* ordered Ga0.5Al0.5Sb0.25As0.75 (#5), Si substitutional on Al (next to 4 As), 1 in 12: DFT (PBEsol) lattice constant a 8.172 Å, lattice constant b 11.59 Å, lattice constant c 4.101 Å, mean distance from the doped site to its 4 nearest neighbours 2.452 Å, change in volume per atom 0.160 %
* titanium niobium nitride (Ti2NbN3) (#139): DFT (PBEsol) lattice constant a 3.024 Å, lattice constant c 12.79 Å, density 6.550 g/cm³, mean distance to the nearest neighbour 2.093 Å, shortest distance between two atoms 2.070 Å
* Ag3Al4 (I4/mmm): r2SCAN meta-GGA lattice constant a 2.849 Å, lattice constant c 28.31 Å
* WO3 (P4/nmm), under -1% of biaxial strain in the (001) plane: DFT (PBEsol) lattice constant a 5.284 Å, lattice constant c 3.956 Å; vs experiment: unstrained WO3 (α (tetragonal), P4/nmm): a = 5.25, c = 3.915 Å (phase stable 720 to 900 C)
* ordered In0.5Al0.25Ga0.25S0.25Se0.75 (#156), Ge substitutional on Al, 1 in 4: PBE+D3(BJ) lattice constant a 3.861 Å, lattice constant c 16.33 Å, mean distance from the doped site to its 4 nearest neighbours 2.589 Å, change in volume per atom 1.157 %
* lanthanum gadolinium oxide (LaGd3O6) (#6), P substitutional on O (site 1 of 6), 1 in 18: DFT (PBE) lattice constant a 6.218 Å, lattice constant b 3.789 Å, lattice constant c 6.710 Å, mean distance from the doped site to its 12 nearest neighbours 3.011 Å, change in volume per atom 5.273 %
* CdI2-type magnesium dibromide, under -0.5% of biaxial strain in the (0001) plane: PBE+D3(BJ) lattice constant a 3.795 Å, lattice constant c 6.283 Å; vs experiment: unstrained MgBr2 (CdI2 type, P-3m1): a = 3.81, c = 6.26 Å
* diantimony triselenide, isolated sheet: DFT (PBEsol) lattice constant a 3.970 Å, lattice constant b 9.968 Å, height between the outermost atoms 6.010 Å
* lithium gallium aluminum oxide (Li3Ga2AlO6) (#12): DFT (PBEsol) lattice constant a 4.989 Å, lattice constant b 8.640 Å, lattice constant c 5.067 Å, density 4.560 g/cm³, mean distance to the nearest neighbour 1.985 Å, β of the conventional cell 109.2 °
* ordered MoS0.5Se0.5Te (#8): rVV10 lattice constant a 27.71 Å, lattice constant b 3.440 Å, lattice constant c 5.938 Å
* chalcopyrite copper indium selenide (#122), Te substitutional on Se, 1 in 16: DFT (PBEsol) lattice constant a 5.800 Å, lattice constant c 11.63 Å, mean distance from the doped site to its 4 nearest neighbours 2.651 Å, change in volume per atom 1.226 %
* InTaO4 (Cmmm), Ge substituting for In, under +2% of biaxial strain in the (100) plane ({110} on the underlying tetragonal axes), 1 in 4: DFT (PBE) lattice constant a 6.725 Å, lattice constant b 7.239 Å, lattice constant c 3.229 Å, mean distance from the doped site to its 6 nearest neighbours 2.127 Å, change in volume per atom -0.844 %
* zirconium tantalum carbide (ZrTaC2) (#166), B substitutional on C, 1 in 14: DFT (PBEsol) lattice constant a 3.217 Å, lattice constant c 15.86 Å, mean distance from the doped site to its 6 nearest neighbours 2.305 Å, change in volume per atom 0.671 %
* caesium hexafluorobismuthate (#148): DFT (PBEsol) lattice constant a 8.025 Å, lattice constant c 8.178 Å, density 4.979 g/cm³, mean distance to the nearest neighbour 2.151 Å, shortest distance between two atoms 2.015 Å; vs experiment: a = 7.93, c = 8.274 Å (diffraction)
* strontium zinc antimonide (SrZn2Sb2) (#164): DFT (PBEsol) lattice constant a 4.484 Å, lattice constant c 7.600 Å, density 5.797 g/cm³, mean distance to the nearest neighbour 2.810 Å, mean distance from Sb to its 4 nearest neighbours 2.709 Å; vs experiment: a = 4.5, c = 7.716 Å (diffraction)
* ZrSi2 (Cmcm), Sn substituting for Si (next to 4 Si and 4 Zr), under +1.2% of biaxial strain in the (001) plane, 1 in 20: DFT (PBE) lattice constant a 3.750 Å, lattice constant b 14.98 Å, lattice constant c 3.687 Å, mean distance from the doped site to its 8 nearest neighbours 2.832 Å, change in volume per atom 0.934 %
* HfSi5C6 (#6), N substitutional on C (site 2 of 6), 1 in 12: DFT (PBE) lattice constant a 5.470 Å, lattice constant b 3.158 Å, lattice constant c 7.846 Å, mean distance from the doped site to its 4 nearest neighbours 1.963 Å, change in volume per atom -0.811 %
* MgI2, Te substituting for I in a sheet, 1 in 24: DFT (PBE) lattice constant a 4.186 Å, height between the outermost atoms 3.503 Å, mean distance from the doped site to its 3 nearest neighbours 2.944 Å, change in area per atom -0.707 %
* Si2CGe (#160): DFT-LDA lattice constant a 3.332 Å, lattice constant c 18.04 Å
* ordered Sn0.5GeSi1.5N4 (#6), Ga substitutional on Ge (site 1 of 2), 1 in 4: DFT (PBEsol) lattice constant a 7.956 Å, lattice constant b 3.052 Å, lattice constant c 7.954 Å, mean distance from the doped site to its 4 nearest neighbours 1.894 Å, change in volume per atom 0.930 %
* hafnium zirconium vanadium nitride (Hf2Zr3VN6) (#5): DFT (PBEsol) lattice constant a 5.470 Å, lattice constant b 9.520 Å, lattice constant c 5.463 Å, density 9.468 g/cm³, mean distance to the nearest neighbour 2.210 Å, mean distance from V to its 6 nearest neighbours 2.215 Å
* intermetallic SrAg2 (#74): DFT (PBE) lattice constant a 4.849 Å, lattice constant b 7.771 Å, lattice constant c 8.390 Å; vs experiment: a = 4.817, b = 7.71, c = 8.263 Å (diffraction, on the paper's own axes)
* ordered Sb2Se1.5Te1.5 (#2): PBE+D3(BJ) lattice constant a 4.149 Å, lattice constant b 7.184 Å, lattice constant c 10.01 Å
* intermetallic RuCoAl2 (#123): DFT (PBEsol) lattice constant a 2.919 Å, lattice constant c 5.806 Å, density 7.184 g/cm³, mean distance to the nearest neighbour 2.510 Å, shortest distance between two atoms 2.496 Å